First-principles data

When a neutral H interstitial in Y2H2ClI3 (space group P3m1) (32-atom cell) is calculated with HSE06+D3, the theoretical maximum gap around the Fermi energy is 2.396 eV, the theoretical occupied-unoccupied gap is 1.139 eV, the net spin magnetization integrated over the cell is 1 μ_B and the maximum atom-resolved spin moment is 0.207 μ_B. When S on the P site (site 2 of 3) in monoclinic Al5P3As2 (space group #8) (1 in 15) is calculated with DFT (r2SCAN), the theoretical maximum gap around the Fermi energy is 1.812 eV and the theoretical occupied-unoccupied gap is 0.000 eV. Experimentally, undoped Ta2O5 (phase not stated) has a band gap of 4.0 eV (approximate). When Pd substituting for Ta in Ta2O5 (space group Cmmm) (8.33% Pd) is calculated with hybrid DFT (HSE06) (remark: doubtful), the theoretical maximum gap around the Fermi energy is 1.483 eV. When Cl on the Te site (next to 1 Cd and 3 Zn) in monoclinic Cd3HgZn2Te6 (space group #6) (1 in 12) is calculated with DFT (r2SCAN), the theoretical maximum gap around the Fermi energy is 0.746 eV and the theoretical occupied-unoccupied gap is 0.000 eV. When orthorhombic HgZn2SSe2 (space group #44) is calculated with optB88-vdW, the theoretical maximum gap around the Fermi energy is 0.346 eV and the theoretical occupied-unoccupied gap is 0.346 eV. As measured, SrHfO3 (cubic perovskite, Pm-3m) has a band gap of 6.1 eV. We ran r²SCANh on tetragonal SrHfO3 (space group #140) and found that its theoretical maximum gap around the Fermi energy is 5.494 eV and its theoretical occupied-unoccupied gap is 5.494 eV. Experimentally, undoped K2Sn2S5 (monoclinic, C2/c) has a band gap of 2.36 eV. When As on the S site (site 1 of 3) in monoclinic K2Sn2S5 (space group #15) (1 in 20) is calculated with HSE03 (remark: doubtful), the theoretical maximum gap around the Fermi energy is 1.283 eV. In experiments on undoped YTaO4 (C2/c), the optical gap is 5.0 eV (single crystal, absorption edge from Tauc plots of polarized transmittance). When C on the O site (3-fold site) in M-YTaO4 (6.25% C) is calculated with hybrid DFT (HSE06), the theoretical maximum gap around the Fermi energy is 2.547 eV, the theoretical occupied-unoccupied gap is 2.547 eV, the net spin magnetization integrated over the cell is 2 μ_B and the maximum atom-resolved spin moment is 1.060 μ_B. Measurements on undoped MgSiP2 (chalcopyrite, I-42d) find a band gap of 2.34 eV (UV-vis-NIR transmittance). When Sn on the Mg site in chalcopyrite MgSiP2 (1 in 10) is calculated with hybrid DFT (HSE06), the theoretical maximum gap around the Fermi energy is 1.384 eV and the theoretical occupied-unoccupied gap is 0.085 eV. When trigonal In8Se7S (space group #156) is calculated with RS-DDH, the theoretical maximum gap around the Fermi energy is 1.228 eV and the theoretical occupied-unoccupied gap is 1.228 eV. We ran r²SCANh on Zn on the Hg site (site 2 of 2) in monoclinic CdHg2Se3 (space group #9) (1 in 12) and found that its theoretical maximum gap around the Fermi energy is 0.511 eV and its theoretical occupied-unoccupied gap is 0.511 eV. When SrAl2Ge2O8 (space group P-3) is calculated with hybrid DFT (HSE06), the theoretical maximum gap around the Fermi energy is 5.729 eV and the theoretical occupied-unoccupied gap is 5.729 eV.